DFT results

Formula	Space group	System	observed	Functional	Remark	Result
GaAl2PAs2	P3m1, No. 156	+2.4% (0001) biaxial strain, out-of-plane dimension fixed	-	HLE16	-	calculated Eg 1.45 eV
Mg2STe	P3m1	-3% uniaxial strain along [0001]	-	r²SCAN	-	mean atomic volume 27.5 Å3/atom
SnMgSe2	P63mc, No. 186	-	-	rVV10	-	mean atomic volume 29.3 Å3/atom
CdHg3Te4	P-4m2	-	-	PBEsol+D3(BJ)	-	lowest q = 0 optical phonon frequency ν_opt (minus sign if imaginary) 14.71 1/cm
MgHfAu2	Fm-3m, No. 225	using the MgHfPd2 cell parameters	-	HSE06	-	lowest q = 0 optical phonon frequency ν_opt (minus sign if imaginary) 83.93 1/cm
SnPbTi2O6	I4mm, No. 107	-	-	GGA-PBEsol	-	mean electronic dielectric constant ε∞ 6.806; zero-frequency electronic refractive index (directional average) 2.609
Y2AgO2	I4/mmm	-	-	MS0	-	mean atomic volume 18.3 Å3/atom
Sb2GeTe4	C2/m	-	-	MACE-MPA-0 (machine-learned potential)	-	mean atomic volume 32.8 Å3/atom
SrMn2F6	P-31m, No. 162	-	-	BEEF-vdW	doubtful	hole effective mass (harmonic mean over directions) 5.976 m₀
CdNiSnSe4	I-4, No. 82	using the CdZnSnSe4 cell parameters	-	MACE-MPA-0 (machine-learned potential)	without LO-TO splitting	highest-frequency Γ mode without LO–TO splitting 203 1/cm
GaVO4	I-4, No. 82	-	-	GAM	-	lowest q = 0 optical phonon frequency ν_opt (minus sign if imaginary) 78.01 1/cm
Al5N2P3	R3m	-	-	GGA-PBEsol	-	elastic stiffness coefficient c44 41.89 GPa; νH 0.300; empirically estimated Vickers hardness 7.438 GPa; polycrystalline longitudinal sound velocity 8.080 km/s; transverse sound velocity vt of the polycrystalline aggregate 4.321 km/s; Debye temperature derived from elastic moduli 569.0 K
CsK2InCl6	R3, No. 146	biaxially strained by +2% in the (0001) plane	-	GGA-PBEsol	-	strain energy 1.983 meV/atom; direction-averaged in-plane stress σip (positive for tension) 0.465 GPa
KTlH2F4	I422, No. 97	-	-	HSE06	-	electron effective mass 0.93 m₀
Cs2NaGaF6	Fm-3m	-	-	GAM	-	lowest q = 0 optical phonon frequency ν_opt (minus sign if imaginary) 79.65 1/cm; mean electronic dielectric constant ε∞ 2.243; zero-frequency electronic refractive index (directional average) 1.498; Δn (ne − no) 0.000
KCuAl2Se4	I-4, No. 82	-	-	HSE06	-	mean atomic volume 25.7 Å3/atom
Cr3Fe3Ir2N2	Fmmm, No. 69	-	-	PET-OMat-S (machine-learned potential)	-	formation enthalpy -0.19 eV per atom
27R-SiC	R3m	+1.5% uniaxial strain along [1-100]	unstrained SiC (6H): band gap = 3.02 eV (at low temperature)	GW (G0W0 from r2SCAN)	-	calculated Eg 2.75 eV
SnSi4	I-4m2, No. 119	using the GeSi4 cell parameters	-	PET-OMat-S (machine-learned potential)	without LO-TO splitting	highest-frequency Γ mode without LO–TO splitting 519 1/cm
Mg2In	I4/mmm	-	-	optB88-vdW	-	formation enthalpy -0.02 eV per atom
perovskite KZnF3	Pm-3m, No. 221	-	volume = 13.29 Å³/atom (diffraction)	TPSS	-	mean atomic volume 13.8 Å3/atom
FeRhNi4	Amm2, No. 38	-	-	r²SCAN	-	net magnetization 1.14 μB per atom
Ba2ZnNAs	P21/m	-	-	r²SCAN	-	lattice constant a 7.157 Å; unit-cell edge length b 4.190 Å; c-axis lattice parameter 9.199 Å; mass density 5.447 g/cc; mean nearest-neighbour distance 2.356 Å; β (conventional cell) 108.5 °
BaPtBiO6	P312	-	-	GGA-PBEsol	-	lowest q = 0 optical phonon frequency ν_opt (minus sign if imaginary) 89.83 1/cm